DFT results

Compound; Symmetry; System; expt.; Method; Remark; Result
ordered Ta2.5Nb0.5Rh; #115; -; -; r2SCAN+SOC; -; cell volume per atom 17.0 Å3/atom
Li2GeSe3; #44; -; -; mBJ; -; CBM effective mass 0.43 mₑ
RhRuCaAs2; #119; -; -; DFT (PBEsol); -; "average DOS within approximately ±0.2 eV of the Fermi level 0.398 states/eV per atom; polycrystalline shear modulus in the Voigt-Reuss-Hill approximation 50.69 GPa; E_Hill 130.3 GPa; C11 210.1 GPa; C12 99.14 GPa; C13 66.56 GPa"
Ca2AgAuO4; C2/m; -; -; DFT (PBEsol); -; mean distance d_avg of the 6 nearest atoms from the Ca site 2.414 Å
MoB3; #166; -; -; DFT-LDA; -; cell volume per atom 8.8 Å3/atom
In2MgSeS2Te; #1; at the lattice parameters of MgGa2SeS2Te; -; DFT (PBEsol); doubtful; "average high-frequency dielectric constant 7.880; long-wavelength index of refraction (isotropic average) 2.807"
PtTa; #129; (100) in-plane biaxial strain of -1.5%; unstrained PtTa (phase not stated): band gap = 0 eV (a metal, no gap); WC; -; theoretical band gap E_g 0.00 eV
stannite-type SnZnCu2S4; -; +1.5% uniaxial deformation along [100]; "unstrained SnZnCu2S4 (I-42m): a = 5.434, c = 10.856 Å (single crystal, single-crystal diffraction); unstrained SnZnCu2S4 (kesterite, I-42m): density = 4.54 g/cm³ (powder, measured density, not X-ray, direct density measurement)"; DFT (r2SCAN); -; "c 10.80 Å; theoretical density 4.588 g/cm^3; mean nearest-neighbour (NN) spacing 2.322 Å; distance from sulfur to the closest atom in its first coordination shell 2.298 Å; longest center-to-vertex distance in the S coordination polyhedron 2.442 Å; mean lateral strain ε_lat -0.580 %"
chalcopyrite AlAgS2; #122; -; volume = 20.80 Å³/atom (diffraction); PET-OMat-S (machine-learned potential); -; cell volume per atom 21.6 Å3/atom
K3ClBr2; P-3m1; -; -; MACE-MPA-0 (machine-learned potential); without LO-TO splitting; highest Γ-point phonon frequency 168 cm^-1
BaCaAu2Ag2; P-3m1; at 8 GPa; -; SevenNet-l3i5 (machine-learned potential); -; cell volume per atom 23.2 Å3/atom
ordered In0.5Ga0.5S; #11; -; -; hybrid DFT (HSE06); -; cell volume per atom 28.9 Å3/atom